Simulation summary

Measurements on C18H12F4 (P-1) find a volume of 10.41 Å³/atom (183 K, diffraction). At the r2SCAN+D3(BJ) level, C₁₈H₁₂F₄ (P1̄) shows a volume of 10 Å³/atom.
Experimentally, LaAlO3 (Pm-3m) has a volume of 11.08 Å³/atom (diffraction). According to GGA-PBEsol, lanthanum aluminium oxide (Imma) has a volume of 11 Å³/atom.
At the GGA-PBEsol level, CaCePd₂As₂ (P3̄m1) shows a volume of 20 Å³/atom.
At the PET-MAD-S 1.6 (machine-learned potential) level, W₂Ru₄IrPt (P1) shows a volume of 14 Å³/atom.
According to HSE, CaSc₂FeO₆ (R3̄) has a volume of 12 Å³/atom.
At the r²SCAN level, Zr₄MnPd₃ (P4/mmm) shows a volume of 18 Å³/atom.
At the DFT-LDA level, K₂ZrTaO₆ (Fm3̄m) (biaxially strained by +1.5% in the (001) plane) shows a volume of 14 Å³/atom.
At the DFT-LDA level, Nb4Au3 (P6/mmm) shows a volume of 17 Å³/atom.
In the lab, unstrained InGaO3 (P63/mmc) shows a volume of 11.42 Å³/atom (diffraction). According to PET-MAD-S 1.6 (machine-learned potential), InGaO₃ (P6₁) (ε_[0001] = -1%, uniaxial) has a volume of 16 Å³/atom.
According to r²SCAN, Cd₂Sn₂SeS₃ (I4/mmm) has a volume of 23 Å³/atom.
According to r²SCAN, MgIr₂O₆ (Cmmm) has a volume of 11 Å³/atom.
At the GFN1-xTB (tight binding) level, Ti₂V₂CN₃ (Cmmm) shows a volume of 8 Å³/atom.
At the r²SCAN level, Ta₂CrRu (Fm3̄m) shows a volume of 15 Å³/atom.
At the SevenNet-l3i5 (machine-learned potential) level, CaCuO₂ (Cmmm) shows a volume of 12 Å³/atom.
According to GGA-PBEsol, Ir₄ZnGa₃ (R3̄m) has a volume of 14 Å³/atom.
At the r2SCAN+D3(BJ) level, Se2S (P21) (-3.6% biaxial strain in the (001) plane) (remark: doubtful: it relaxed to a cell whose proportions differ from the given one's by over 8%) shows a volume of 25 Å³/atom.